## TaAg2Ga3 (space group P4mm)
SOGGA11 results
V/N: 18.1 A^3/atom

## ordered Mg0.4Cd0.2Zn0.4S (space group I-4m2)
HSE06 results
V/N: 22.1 A^3/atom

## Ga4NP3 (space group P-4m2)
PBEsol results
V/N: 17.6 A^3/atom

## Y2Sc2AlN5 (space group R3m), -2% uniaxial strain along [1-100]
PET-OMAD-S+D3(BJ) (machine-learned potential) results
V/N: 11.4 A^3/atom

## Mg7ZnO8 (space group Pmmm)
PBEsol results
V/N: 9.4 A^3/atom

## perovskite potassium tantalum oxide, +2.4% [001] uniaxial strain
LAK results
V/N: 13.1 A^3/atom
experiment: unstrained KTaO3 (Pm-3m): volume = 12.69 Å³/atom (298 K, diffraction)

## YC6 (space group R-3m)
HSE06 results
V/N: 10.1 A^3/atom

## ordered Sc0.5In0.5N (space group P4/nmm), (001) plane strained biaxially by -1.5%
SevenNet-0 (machine-learned potential) results
V/N: 12.0 A^3/atom